DFT results

LDA run on Li1 Na1 Se2 [P-6m2] finished: mean atomic volume = 21.1 Å^3/atom
HSE06 run on rock-salt tantalum(IV) carbide [Fm-3m] finished: mean atomic volume = 11.0 Å^3/atom [experimental value: volume 11.04 Å³/atom (diffraction)]
MACE-MPA-0 (machine-learned potential) run on Ti6InGe [P-6m2] finished: mean atomic volume = 17.1 Å^3/atom
PET-OMat-S+D3(BJ) (machine-learned potential) run on γ-indium(II) selenide [R3m] finished: mean atomic volume = 29.3 Å^3/atom
PET-MAD-S 1.6 (machine-learned potential) run on Cl6 Rb2 S1 [Fm-3m] finished: mean atomic volume = 27.3 Å^3/atom
PBEsol run on In1 Na1 Se2 [P-3m1] finished: mean atomic volume = 23.9 Å^3/atom [experimental value: In1 Na1 Se2 (R-3m): volume 23.79 Å³/atom (diffraction)]
MS-PBEl run on Ga2 Nb1 Ta2 [P4/mbm] finished: mean atomic volume = 16.4 Å^3/atom
PET-OMat-S (machine-learned potential) run on K2 N9 Na1 [C2/m] finished: mean atomic volume = 19.1 Å^3/atom
PBEsol run on Ag1 Hg1 P1 S4 [Pc] finished: mean atomic volume = 21.3 Å^3/atom
PET-MAD-S 1.6 (machine-learned potential) run on MgPdZn [Amm2] finished: mean atomic volume = 15.3 Å^3/atom
WC run on MgTiRhGa [F-43m] finished: mean atomic volume = 14.9 Å^3/atom
HISS run on HfZr2Au [P4/mmm] finished: mean atomic volume = 21.5 Å^3/atom
LDA run on Al1 Ga1 N1 P1 [R3m], (0001) in-plane biaxial strain of +1% finished: mean atomic volume = 15.4 Å^3/atom
WC run on Al1 Ga1 S2 Te1 [Cc] finished: mean atomic volume = 25.1 Å^3/atom
PBEsol run on Y2GaSi2 [P4/mbm] finished: mean atomic volume = 19.8 Å^3/atom
MACE-MPA-0 (machine-learned potential) run on TiAs [P-6m2], -1% biaxial strain in the (0001) plane finished: mean atomic volume = 17.1 Å^3/atom
LDA run on Al1 La1 Pb1 [I41md] finished: mean atomic volume = 26.8 Å^3/atom
GAM run on Ag1 Al1 Cu1 Ga1 O4 [I-4] finished: mean atomic volume = 13.2 Å^3/atom
MACE-MPA-0 (machine-learned potential) run on K5 Li3 O4 [P-43m] finished: mean atomic volume = 18.5 Å^3/atom
PBEsol run on cupric telluride [P42/mnm] finished: mean atomic volume = 24.4 Å^3/atom [experimental value: CuTe (Pmmn): volume 22.45 Å³/atom (diffraction)]
MS-PBEl run on WMoC2 [P-6] finished: mean atomic volume = 11.1 Å^3/atom
LDA run on Hg4 S1 Se2 Te1 [Pm] finished: mean atomic volume = 28.4 Å^3/atom
PBEsol run on Ba1 Ca1 Cs2 Se4 Zn1 [Cm], (010) in-plane biaxial strain of +1% finished: mean atomic volume = 35.5 Å^3/atom
PET-OMat-S (machine-learned potential) run on Hg1 Mg1 Se2 [P-4m2], (001) in-plane biaxial strain of +3.6% finished: mean atomic volume = 29.2 Å^3/atom